When InGa$_4$P$_5$ [R3m, #160] is calculated with HSE06, the theoretical band gap is 2.02 eV. We ran HSE06 on calcium thioaluminate [I422, #97] (in the SrAl$_2$S$_4$ lattice) and found that its theoretical band gap is 4.57 eV. When unstrained CaAl2S4 (Fddd) is measured, the band gap is 4.83 eV (single crystal, 13 K, optical absorption). When Zn$_2$VO$_4$ [C2/m, #12] is calculated with HISS (remark: doubtful), the theoretical band gap is 4.06 eV. We ran M06 on Ga$_2$SSe$_2$ [Imm2, #44] (under biaxial strain of +2% in the (001) plane, other dimensions fixed) and found that its theoretical band gap is 2.92 eV. When HgZn$_4$STe$_4$ [R3m, #160] (under uniaxial strain of -0.5% in the [1$\bar{1}$00] direction) is calculated with r²SCAN50+SOC, the theoretical band gap is 2.66 eV. When MgVO$_2$ [C2/m, #12] (under uniaxial strain of +2% in the [100] direction) is calculated with WC, the theoretical band gap is 0.22 eV. When La$_2$BiO$_3$ [C2/m, #12] is calculated with r2SCAN, the theoretical band gap is 0.00 eV. When SrMg$_2$N$_2$ [P$\bar{3}$m1, #164] (+1.5% strain along [1$\bar{1}$00], no Poisson relaxation) is calculated with LDA, the theoretical band gap is 1.74 eV. When AgCu$_2$ [P6$_3$/mmc, #194] is calculated with HSEsol, the theoretical band gap is 0.00 eV. We ran evGW@r²SCAN on Na4BaBi2 [R-3m] and found that its theoretical band gap is 0.96 eV. We ran r²SCAN+D3(BJ)-ATM on AlB$_4$N$_5$ [I$\bar{4}$m2, #119] (pressurized to 5 GPa) and found that its theoretical band gap is 3.89 eV. We ran TASK on RbTlCuAuI4 [C2] (+1% uniaxial strain along [100]) and found that its theoretical band gap is 3.13 eV. We ran HSE06 on CsHgBiF$_6$ [P3, #143] and found that its theoretical band gap is 4.18 eV. We ran r²SCAN+SOC on cotunnite HfO2 [Pnma] and found that its theoretical band gap is 3.93 eV. Experiment gives HfO2 (amorphous) a band gap of 5.7 eV (electron energy loss spectroscopy). When Sr$_2$SnS$_4$ [P2$_1$/m, #11] is calculated with DD-PBE0, the theoretical band gap is 3.69 eV. We ran evGW0@r²SCAN on Na$_2$MgHgF$_6$ [R3, #146] (+1% strain along [1$\bar{1}$00], no Poisson relaxation) and found that its theoretical band gap is 7.07 eV.